formula & space group & case & functional & remark & result & experimental value \\
\hline
rock salt titanium nitride & - & +1.6% uniaxial strain parallel to [111] & r²SCAN & - & density of states N(E) averaged over approximately EF ± 0.2 eV 0.412 states/eV per atom; average Fermi velocity 7.203 10⁵ m/s; intraband plasma frequency ωp (isotropic average) 7.786 eV; in-plane Drude plasma frequency 7.860 eV; free-carrier plasma energy in the c direction 7.636 eV; direction-averaged ρλ 6.038 10⁻¹⁶ Ω m² & unstrained TiN (Fm-3m): plasma energy = 7 eV \\
HfIr3 & Pm-3m & - & GGA-PBEsol & - & density of states N(E) averaged over approximately EF ± 0.2 eV 0.680 states/eV per atom; average Fermi velocity 5.067 10⁵ m/s; intraband plasma frequency ωp (isotropic average) 6.088 eV; direction-averaged ρλ 7.699 10⁻¹⁶ Ω m² & - \\
NbCo2Al & P4/mmm & on the lattice of NbRu2Al & GGA-PBEsol & - & density of states N(E) averaged over approximately EF ± 0.2 eV 0.615 states/eV per atom; average Fermi velocity 2.773 10⁵ m/s; near-EF spin polarization 63.92 %; maximum site-projected spin moment 1.047 μ_B; intraband plasma frequency ωp (isotropic average) 3.550 eV; in-plane Drude plasma frequency 3.613 eV & unstrained NbCo2Al (Fm-3m): ordered moment = 0.67 μB (for Co) \\
Al3N2As & P3m1 & cell parameters taken from Al3N2P & GGA-PBE & - & density of states N(E) averaged over approximately EF ± 0.2 eV 0.183 states/eV per atom & - \\
B1 lanthanum antimonide & - & - & GGA-PBEsol & - & density of states N(E) averaged over approximately EF ± 0.2 eV 0.156 states/eV per atom; average Fermi velocity 5.184 10⁵ m/s; G_Hill 31.06 GPa; isotropic Young's modulus in the Voigt–Reuss–Hill (VRH) scheme 78.94 GPa; C11 144.1 GPa; C12 14.01 GPa & - \\
white tin (tin) & - & - & r²SCAN & - & density of states N(E) averaged over approximately EF ± 0.2 eV 0.448 states/eV per atom; average Fermi velocity 13.26 10⁵ m/s & - \\
AuIn2 & Fm-3m & -1% biaxial strain in the (001) plane & r²SCAN & - & density of states N(E) averaged over approximately EF ± 0.2 eV 0.328 states/eV per atom; average Fermi velocity 11.98 10⁵ m/s; average in-plane stress (tensile positive) -0.697 GPa & - \\
B2 ZrRu & Pm-3m & pressure: 6 GPa & r²SCAN & - & density of states N(E) averaged over approximately EF ± 0.2 eV 0.257 states/eV per atom; average Fermi velocity 7.759 10⁵ m/s & - \\
L12 YIn3 & - & biaxially strained by -3% in the (001) plane & GGA-PBE & - & density of states N(E) averaged over approximately EF ± 0.2 eV 0.481 states/eV per atom; ΔE vs. the undeformed cell 21.31 meV atom⁻¹; average in-plane stress (tensile positive) -3.679 GPa & - \\
antifluorite Mg2Sn & Fm-3m & on the lattice of Mg2Pb & WC & - & density of states N(E) averaged over approximately EF ± 0.2 eV 0.085 states/eV per atom & - \\
B2 cobalt aluminide & - & - & MS2 & - & density of states N(E) averaged over approximately EF ± 0.2 eV 0.317 states/eV per atom; average Fermi velocity 2.723 10⁵ m/s & - \\
hcp zinc & - & under uniaxial strain of +3.6% in the [11-20] direction, other dimensions fixed & GGA-PBE & - & density of states N(E) averaged over approximately EF ± 0.2 eV 0.243 states/eV per atom; average Fermi velocity 12.73 10⁵ m/s & - \\
HgGaO2 & P6_3/mmc & - & r²SCAN & - & density of states N(E) averaged over approximately EF ± 0.2 eV 0.411 states/eV per atom & - \\
WVN2 & P-6m2 & - & GGA-PBEsol & - & density of states N(E) averaged over approximately EF ± 0.2 eV 0.468 states/eV per atom; average Fermi velocity 4.521 10⁵ m/s; G_Hill 242.1 GPa; isotropic Young's modulus in the Voigt–Reuss–Hill (VRH) scheme 598.1 GPa; C11 702.0 GPa; C12 188.7 GPa & - \\
PdAuSnSb & P3m1 & - & GGA-PBEsol & - & density of states N(E) averaged over approximately EF ± 0.2 eV 0.398 states/eV per atom; average Fermi velocity 8.654 10⁵ m/s; G_Hill 30.09 GPa; isotropic Young's modulus in the Voigt–Reuss–Hill (VRH) scheme 82.46 GPa; C11 136.9 GPa; C12 96.36 GPa & - \\
C15 LaMg2 & - & - & GGA-PBEsol & - & density of states N(E) averaged over approximately EF ± 0.2 eV 0.933 states/eV per atom; G_Hill 18.53 GPa; isotropic Young's modulus in the Voigt–Reuss–Hill (VRH) scheme 47.77 GPa; C11 61.39 GPa; C12 25.81 GPa; C44 19.05 GPa & - \\
Ti3NbN4 & Pm-3m & - & GGA-PBE & - & density of states N(E) averaged over approximately EF ± 0.2 eV 0.443 states/eV per atom & - \\
TiSe2 & I41/amd & - & revTPSS & doubtful & density of states N(E) averaged over approximately EF ± 0.2 eV 0.373 states/eV per atom & - \\
IrCu & P-6m2 & - & LDA & - & density of states N(E) averaged over approximately EF ± 0.2 eV 1.188 states/eV per atom; average Fermi velocity 3.023 10⁵ m/s; intraband plasma frequency ωp (isotropic average) 6.062 eV; in-plane Drude plasma frequency 6.742 eV; free-carrier plasma energy in the c direction 4.398 eV; direction-averaged ρλ 6.362 10⁻¹⁶ Ω m² & - \\
Ag2CuRu & P3m1 & - & LDA & - & density of states N(E) averaged over approximately EF ± 0.2 eV 0.812 states/eV per atom; average Fermi velocity 4.033 10⁵ m/s & - \\
Zn2AuGe & F-43m & - & PBEsol+D3(BJ) & - & density of states N(E) averaged over approximately EF ± 0.2 eV 0.464 states/eV per atom; average Fermi velocity 9.704 10⁵ m/s & - \\
CsCl-type ScCd & - & - & AM05 & - & density of states N(E) averaged over approximately EF ± 0.2 eV 1.049 states/eV per atom; average Fermi velocity 3.325 10⁵ m/s & - \\
gallium(III) sulfide & R-3c & cell parameters taken from In2S3 & rSCAN & doubtful & density of states N(E) averaged over approximately EF ± 0.2 eV 0.017 states/eV per atom & - \\
OsO2 & P42/mnm & +1% biaxial strain in the (001) plane & revPBE & - & density of states N(E) averaged over approximately EF ± 0.2 eV 0.508 states/eV per atom & - \\